Calculated properties

| formula | symmetry | system | theory | computed band gap [eV] | measured |
|---|---|---|---|---|---|
| Ag2 Au1 S2 Tl1 | C2/c | - | HSE | 1.6 | - |
| As2 Br1 Cl1 Sr4 | P-1 | - | GGA-PBEsol | 0.5 | - |
| Nb3 Pt2 | P63/mmc | - | GGA-PBEsol | 0.0 | - |
| Au2AgSb | P4/mmm | - | HSE | 0.0 | - |
| Sc3CuO | Cmcm | -1% uniaxial strain along [100] | GGA-PBEsol | 0.0 | - |
| Al3 Cu2 Ir1 Mn3 | P-62m | at 12 GPa | GGA-PBEsol | 0.0 | - |
| Pb5 Se6 Zn1 | C2/m | +3% uniaxial strain along [001], other dimensions held | SCAN+rVV10 | 0.8 | - |
| Cu1 F1 Se1 Sr1 | P4/nmm | - | RS-DDH | 2.6 | Cu1 F1 Se1 Sr1 (P4/nmm): optical gap = 2.8 eV (at an unstated temperature, by optical transmission, on a film) |
| Ag12 Au1 In3 | P4/mmm | - | GGA-PBEsol | 0.0 | - |
| Se4 Ta1 Te2 Ti2 | P3m1 | - | r²SCAN | 0.0 | - |
| Se1 Sn1 Te3 Zn3 | R3m | - | HSE | 0.0 | - |
| TiTaNiAl5 | P2 | - | MS-PBEl | 0.0 | - |